DFT results

| Crystal | Space group | Case | Theory | Remark | Result | measured |
|---|---|---|---|---|---|---|
| wurtzite AlN | P63mc | - | HSE06 | - | calculated bandgap 5.6 eV | band gap 6.0 eV (wurtzite, 300 K) |
| trigonal TaSnSe₄ (tantalum tin selenide) | P3̄m1, No. 164 | Se_Sn⁰ defect, 24-atom cell, from the pure elements | SevenNet-l3i5 (machine-learned potential) | doubtful: it includes the strain energy of another functional's geometry | formation enthalpy 1.7 eV | - |
| rhombohedral LiNaN₂O₆ | R3̄, No. 148 | - | PBE | - | calculated density 2.234 g/cm^3; mean nearest-neighbour distance 1.476 Å; unit-cell parameter a 4.938 Å; c 16.25 Å; average bond length from Na to its 6 closest atoms 2.448 Å; average bond length from Li to its 6 closest atoms 2.172 Å | - |
| 1T-TiLiS₂ | - | - | PBEsol | - | calculated bandgap 0.0 eV | - |
| Sn2GeSi | R3m | (11-20) surface, 8.5 Å film, hydrogen-capped | AM05 | - | CBM depth below vacuum 3.5 eV | - |
| monoclinic Bi₂Sb₂SeTe₅ | Pm, No. 6 | - | PET-OMat-S+D3(BJ) (machine-learned potential) | - | volume 32 Å³ per atom | - |
| InGa2P2As | I-4m2 | - | PBE | - | unit-cell parameter a 4.048 Å; c 17.29 Å | - |
| CoNiCdGe | P4mm | (110) surface, 8.0 Å film | PBEsol | - | mean nearest-neighbour distance 2.440 Å; film thickness t from the outermost nuclear positions 6.399 Å; shortest nearest-neighbor distance 2.278 Å | - |
| trigonal Si₃Ge₂Sn | P3m1, No. 156 | - | PBEsol | - | D(E) averaged from about 0.4 eV below to about 0.4 eV above E_F 0.112 states/eV per atom | - |
| monoclinic MoCrSi₂ (molybdenum chromium silicide) | P2₁, No. 4 | (001) face, 4.7 Å film | LDA | - | D(E) averaged from about 0.2 eV below to about 0.2 eV above E_F 0.876 states/eV per atom; spin polarization near the Fermi level 1.15 %; maximum site-projected spin moment 0.053 Bohr magnetons | - |
| triclinic Ga₂Sc₅InN₈ (gallium scandium indium nitride) | P1, No. 1 | - | PBE | - | calculated density 4.543 g/cm^3; mean nearest-neighbour distance 2.049 Å; unit-cell parameter a 5.996 Å; lattice constant b 6.021 Å; c 7.134 Å; average bond length from In to its 4 closest atoms 2.173 Å | - |
| hexagonal BN | P6̄m2, No. 187 | - | LDA | - | volume 9 Å³ per atom | BN (F-43m): volume 5.91 Å³/atom (diffraction) |